{"compound": "PbCuZr", "space_group": "No. 194", "system": "-1.2% biaxial strain parallel to (0001)", "method": "GGA-PBE", "atomic volume [Å3/atom]": 19.5}
{"compound": "ordered Hg0.5Zn0.5Te", "space_group": "No. 115", "method": "DFT-LDA", "remark": "without LO-TO splitting", "ω_max(Γ) [cm-1]": 181}
{"compound": "MnAg2Li3F8", "space_group": "No. 8", "method": "r²SCAN", "maximum site-projected spin moment [μ_B]": 3.760}
{"compound": "NbSiC2", "space_group": "No. 186", "method": "optB88-vdW", "near-Fermi-level density of states (DOS, window half-width ≈ 0.2 eV) [states/eV per atom]": 0.455, "isotropic shear modulus μ (Hill approximation) [GPa]": 93.24, "Young's modulus E in the Hill approximation [GPa]": 239.9, "elastic constant C11 [GPa]": 347.8, "elastic constant C12 [GPa]": 104.6, "elastic constant C13 [GPa]": 109.7}
{"compound": "HfSi5N8", "space_group": "I-4", "method": "DFT-LDA", "remark": "doubtful", "directional harmonic mean hole mass ⟨1/mh*⟩⁻¹ [m0]": 1.484}
{"compound": "Ge2SiN4", "space_group": "P21/m", "system": "+2.4% biaxial strain in the (001) plane, other dimensions held", "method": "PET-OMAD-S+D3(BJ) (machine-learned potential)", "E_strain [meV atom⁻¹]": 19.12, "average in-plane stress (tensile positive) [GPa]": 10.54}
{"compound": "fcc cobalt", "observed": "bulk modulus = 182 GPa (300 K)", "method": "DFT-LDA", "remark": "doubtful", "compression modulus [GPa]": 262}
{"compound": "Zn6VTi", "space_group": "No. 123", "method": "GGA-PBE", "lowest zone-center optical phonon frequency (negative if imaginary) [cm-1]": 110.1}
{"compound": "BaHg2Si2Se7", "space_group": "Pc", "method": "GGA-PBEsol", "lattice parameter along the a axis [angstrom]": 7.108, "b [angstrom]": 7.589, "unit cell dimension c [angstrom]": 14.46, "calculated density [g/cm^3]": 5.484, "⟨dNN⟩ [angstrom]": 2.423, "β (conventional cell) [°]": 117.0}
{"compound": "TaV2MoSe6", "space_group": "R3", "system": "+2.25% biaxial strain in the (0001) plane", "method": "revTPSS", "remark": "doubtful", "maximum site-projected spin moment [μ_B]": 2.058}
{"compound": "Ca2H3PO6", "space_group": "P-62m", "system": "+3.6% uniaxial strain along [0001], other dimensions held", "method": "r²SCAN", "⟨dNN⟩ [angstrom]": 1.402, "smallest first-neighbour distance of phosphorus [angstrom]": 1.476, "maximum first-shell bond length around phosphorus [angstrom]": 1.476}
{"compound": "HgAgAsS3", "space_group": "No. 9", "system": "-3% biaxial strain parallel to (001)", "observed": "unstrained HgAgAsS3 (Cc): volume = 21.86 Å³/atom (diffraction)", "method": "r²SCAN", "atomic volume [Å3/atom]": 22.2}
{"compound": "Ge4SSeTe2", "space_group": "No. 12", "method": "DFT-LDA", "ΔEf [eV/atom]": -0.16}
{"compound": "orthorhombic barium titanate", "system": "-3% biaxial strain parallel to (001)", "method": "GGA-PBE", "E_strain [meV atom⁻¹]": 25.02, "average in-plane stress (tensile positive) [GPa]": -10.56}
{"compound": "Li4Ti2SiGeO10", "space_group": "P-4m2", "system": "+3.6% biaxial strain in the (001) plane, other dimensions held", "method": "GGA-PBEsol", "⟨dNN⟩ [angstrom]": 1.802, "smallest first-neighbour distance of lithium [angstrom]": 2.101, "maximum first-shell bond length around lithium [angstrom]": 2.123}
{"compound": "MnCuSb (copper manganese antimonide)", "space_group": "No. 216", "method": "GGA-PBE", "remark": "not the ground state", "magnetization M [μ_B/atom]": 1.50}
{"compound": "HgY", "space_group": "No. 221", "method": "rSCAN", "near-Fermi-level density of states (DOS, window half-width ≈ 0.2 eV) [states/eV per atom]": 0.840, "average Fermi velocity [10⁵ m/s]": 4.379}
{"compound": "TiNaNBr", "space_group": "No. 160", "method": "revPBE", "average Fermi velocity [10⁵ m/s]": 1.659, "maximum site-projected spin moment [μ_B]": 0.920}
{"compound": "SrPd2AsBi", "space_group": "I4mm", "method": "PET-MAD-S 1.6 (machine-learned potential)", "atomic volume [Å3/atom]": 22.9}
{"compound": "ordered MgSe0.25Te0.75", "space_group": "No. 160", "method": "PET-OMAD-S (machine-learned potential)", "ΔEf [eV/atom]": -0.91}
{"compound": "Heusler SnFeRu2", "method": "GGA-PBE", "remark": "doubtful", "ΔEf [eV/atom]": 0.01}
{"compound": "SnSi2Ge3", "space_group": "No. 9", "method": "GFN1-xTB (tight binding)", "remark": "without LO-TO splitting", "ω_max(Γ) [cm-1]": 350}
{"compound": "HgCdSeTe", "space_group": "No. 156", "method": "GGA-PBEsol", "atomic volume [Å3/atom]": 31.6}
{"compound": "AlCu2Ag", "space_group": "No. 225", "method": "GGA-PBEsol", "calculated density [g/cm^3]": 8.059, "⟨dNN⟩ [angstrom]": 2.598, "lattice parameter along the a axis [angstrom]": 5.999, "⟨d⟩ from the Ag site to its 8 NNs [angstrom]": 2.598}